Task: estimate the r²SCAN+rVV10 result for K2Hf3Se6 (space group C2/m).
Answer: cell volume per atom 26 Å3/atom

Task: estimate the phonons alone in r²SCAN, at 300 K result for NbBeB (space group P-6m2, hexagonal).
Answer: electron λ_mfp (300 K, r2SCAN) 42.2 nm

Task: estimate the r2SCAN result for CsLuTe2 (space group R-3m, rhombohedral).
Answer: optical dielectric constant 5.88, lowest optical phonon frequency 50 cm⁻¹, highest Γ-point phonon frequency including LO–TO splitting 156 cm⁻¹ and Cs Einstein frequency (other atoms held fixed) 57 cm⁻¹

Q: What does HSE06 give for LiBrO3·H2O (space group P1, triclinic)?
A: The theoretical lowest direct bandgap is 5.55 eV.

Q: What does PBEsol give for Th2IrN2 (space group I4/mmm, tetragonal)?
A: The ρ(300 K) for 8 nm × 8 nm wire is 19.0 μΩ·cm.

Q: What does r2SCAN give for Zn2VO3(IO4) (space group Pc)?
A: The density ρ is 4.90 g/cm^3, the energy above the convex hull of competing phases is -7 meV/atom and the atomisation energy per atom is 4.15 eV per atom.

Q: What does r2SCAN give for NiSiP2 (space group I-42d)?
A: The magnetic moment is 0.0 μB/atom.

Task: estimate the r²SCAN+rVV10 result for Sr4Bi3 (space group I-43d, cubic).
Answer: cell volume per atom 37 Å3/atom
As measured, Sr4Bi3 (I-43d) has a volume of 36.81 Å³/atom (diffraction).